First-principles data

In experiments on Rb2CaH4 (I4/mmm), the volume is 21.57 Å³/atom (diffraction). According to r2SCAN meta-GGA, Rb2CaH4 [I4/mmm, #139] has a cell volume per atom of 21.2 Å³ per atom.

According to PBE0, Cs3LuF6 [Fm-3m, #225] (on the lattice of Cs3ScF6) has a theoretical lowest direct bandgap of 8.530 eV.

According to HSEsol, GaAl4BAs6 [P3m1, #156] has a cell volume per atom of 20.9 Å³ per atom.

At the GGA-PBEsol level, Ni2Cu [P-3m1, #164] (+1.5% biaxial strain in the (0001) plane) shows a strain component in the direction normal to (0001) of -0.960 %.

According to r2SCAN meta-GGA, MnRu5Sn6 [C2/m, #12] has a longitudinal sound velocity v_l (polycrystalline) of 5.045 km s⁻¹, a v_t (polycrystal) of 2.712 km s⁻¹ and a θ_D^el of 334.0 K.

According to GGA-PBEsol, Mn2Ir2Co2GaSi [P-4m2, #115] has a C13 of 212.8 GPa, a C33 of 298.4 GPa, a C44 of 132.4 GPa, a maximum local spin moment of 3.263 μ_B, a ν (Hill average) of 0.339 and a longitudinal sound velocity v_l (polycrystalline) of 5.487 km s⁻¹.

According to SevenNet-l3i5 (machine-learned potential), Fe3Au8 [C2/m] (remark: doubtful: it relaxed to a cell whose proportions differ from the given one's by over 8%; without LO-TO splitting) has a highest Γ-point phonon frequency of 195 1/cm.

At the PBEsol+DMFT level, MnAs2O6 [P-31m, #162] shows a largest lasting magnetic moment of any d shell in the paramagnetic regime of 4.871 μ_B and a largest equal-time local magnetic moment of any d shell of 4.884 μ_B.

At the PET-OMat-S (machine-learned potential) level, WCo2Ni [P4/mmm, #123] shows a C44 of 131.9 GPa, a ν (Hill average) of 0.305, a longitudinal sound velocity v_l (polycrystalline) of 5.567 km s⁻¹, a v_t (polycrystal) of 2.946 km s⁻¹ and a θ_D^el of 431.8 K.

At the r2SCAN meta-GGA level, Cs2ZnS2 [Ibam, #72] shows an effective mass of electrons of 0.29 m_0.

At the GGA-PBEsol level, Ti2FeCo [P4/mmm, #123] (on the lattice of Ti2FeIr) shows a theoretical energy band gap of 0.00 eV.

Experiment gives unstrained Fe0.6Ni0.4 (alloy, Fm-3m) an ordered moment of 2.44 μB (polycrystal, for Fe, 298 K, disordered, neutron scattering). According to GGA-PBEsol, Fe3Ni2 [P4/mmm] (-0.8% uniaxial strain along [100]) has a near-Fermi-level density of states (DOS, window half-width ≈ 0.2 eV) of 0.720 states/eV per atom, a spin polarisation in the vicinity of the Fermi level of -6.47 %, a maximum local spin moment of 2.488 μ_B, a ΔE vs. the undeformed cell of 0.666 meV per atom and a stress along the uniaxial loading direction (positive for tension) of -2.877 GPa.

At the PBEsol+DMFT level, RuTiTaO6 [P4_2nm, #102] (-1.5% biaxial strain in the (001) plane, other dimensions held) shows a largest lasting magnetic moment of any d shell in the paramagnetic regime of 0.900 μ_B and a largest equal-time local magnetic moment of any d shell of 1.414 μ_B.

At the mTASK level, Gd3In5O12 [Ia-3d] shows a magnetic moment per atom of 1.05 μ_B/atom.

At the r2SCAN meta-GGA level, Lu3CuO6 [P-1, #2] (+3% uniaxial strain along [010], other dimensions held) shows an average nearest-neighbor distance ⟨d_NN⟩ of 2.044 Å, a shortest Cu–neighbor distance in the first coordination shell of 1.854 Å and a longest center-to-vertex distance in the Cu coordination polyhedron of 1.917 Å.

At the GGA-PBEsol level, HgMg2Zn2STe4 [P1, #1] shows a theoretical lowest direct bandgap of 0.996 eV.